Simulation summary

Cl4 F1 Ga2 Sc1 (P4/mmm, tetragonal) / r²SCAN+rVV10 / volume: 25 Å³/atom
Ge1 Pt1 Zr1 (Pnma, orthorhombic) / r2SCAN meta-GGA / volume: 17 Å³/atom; vs observed: volume = 16.91 Å³/atom (295 K, diffraction)
Bi1 Ho1 (Fm-3m, cubic) / r2SCAN meta-GGA / volume: 31 Å³/atom; vs observed: volume = 30.20 Å³/atom (diffraction)
Li1 O4 Rb1 S1 (I-4, tetragonal) / HSE06 hybrid DFT / volume: 17 Å³/atom; vs observed: Li1 O4 Rb1 S1 (P21/c): volume = 15.01 Å³/atom (diffraction)
C1 Ce1 Ru3 (Pm-3m, cubic) / r2SCAN meta-GGA / volume: 14 Å³/atom
Li3 Mo1 Ni1 O5 (P-1, triclinic) / r2SCAN meta-GGA / volume: 9 Å³/atom
TaOCl3 (P42/mnm) / r2SCAN meta-GGA / volume: 24 Å³/atom
Ba1 Pd1 Te2 (Cmcm, orthorhombic) / optB86b-vdW / volume: 33 Å³/atom